{"formula": "Ge2Sb2SeTe4", "sg": "Cm", "case": "(001) biaxial strain, ε = +0.8%", "xc": "MACE-MPA-0 (machine-learned potential)", "volume [Å³/atom]": 31.7}
{"formula": "Al3AsSb2", "sg": "P3m1", "case": "-3% uniaxial strain along [11-20]", "xc": "PET-OMat-S (machine-learned potential)", "volume [Å³/atom]": 27.5}
{"formula": "SrMgVO4", "sg": "I4mm", "case": "at 10 gigapascals", "xc": "PBE", "volume [Å³/atom]": 11.4}
{"formula": "normal spinel magnesium orthostannate", "xc": "WC", "volume [Å³/atom]": 11.5}
{"formula": "rock-salt LaN", "sg": "Fm-3m", "case": "-2.4% uniaxial strain along [001]", "xc": "MACE-MPA-0 (machine-learned potential)", "volume [Å³/atom]": 18.5, "measured": "unstrained LaN (Fm-3m): volume 18.62 Å³/atom (diffraction)"}
{"formula": "MnFe3", "sg": "P4/mmm", "xc": "PBE", "volume [Å³/atom]": 11.3}
{"formula": "Zn4As2Se", "sg": "P-6m2", "xc": "MACE-MPA-0 (machine-learned potential)", "volume [Å³/atom]": 25.0}
{"formula": "ordered AlP0.75Sb0.25", "sg": "Cm", "xc": "PBEsol", "volume [Å³/atom]": 22.4}